Q: What does DFT-LDA give for YNbCoAu in No. 38 (pressure: 6 GPa)?
A: The theoretical energy band gap is 0.0 eV.

Q: What does revTPSS give for Cd<sub>2</sub>ZnSSe<sub>2</sub> in No. 8?
A: The theoretical energy band gap is 1.0 eV.

Task: estimate the DFT (PBE) result for NbN in No. 109.
Answer: theoretical energy band gap 0.3 eV
In the lab, NbN (Fm-3m) shows a band gap of 0 eV (a metal, no gap).

Task: estimate the DFT (r2SCAN) result for CdZn<sub>3</sub>S<sub>3</sub>Se in No. 8 (biaxially strained by +1.6% in the (001) plane).
Answer: theoretical energy band gap 2.1 eV

Q: What does DFT (PBEsol) give for tetradymite-type Sb<sub>2</sub>SeTe<sub>2</sub> (+2.25% [11-20] uniaxial strain)?
A: The theoretical energy band gap is 0.0 eV.
Experimentally, unstrained Sb2SeTe2 (R-3m) has a band gap of 0.34 eV (296 K, optical transmission).

Task: estimate the hybrid DFT (HSE06) result for a 2D slab of ZrSnSe<sub>2</sub>Te<sub>2</sub>.
Answer: theoretical energy band gap 0.0 eV

Q: What does hybrid DFT (HSE06) give for InGaSeTe in No. 8?
A: The theoretical energy band gap is 0.8 eV.

Task: estimate the HSEsol result for a 2D slab of Ge<sub>2</sub>SSe (biaxially strained in plane by +4%).
Answer: theoretical energy band gap 1.8 eV

Q: What does DFT (r2SCAN) give for Li<sub>2</sub>NbSbO<sub>6</sub> in No. 146 (R3-ordered, unlike-pair fraction 54%)?
A: The theoretical energy band gap is 3.7 eV.

Q: What does DFT (PBEsol) give for Si<sub>11</sub>C in No. 8 (shear strain of +1.5% between the [010] and [001] directions)?
A: The theoretical energy band gap is 0.0 eV.

Task: estimate the MS2 result for Ge<sub>3</sub>Si<sub>3</sub>N<sub>8</sub> in No. 174 (biaxially strained by +1% in the (0001) plane).
Answer: theoretical energy band gap 3.1 eV

Task: estimate the SCAN result for a 2D slab of W<sub>3</sub>Se<sub>4</sub>.
Answer: theoretical energy band gap 0.0 eV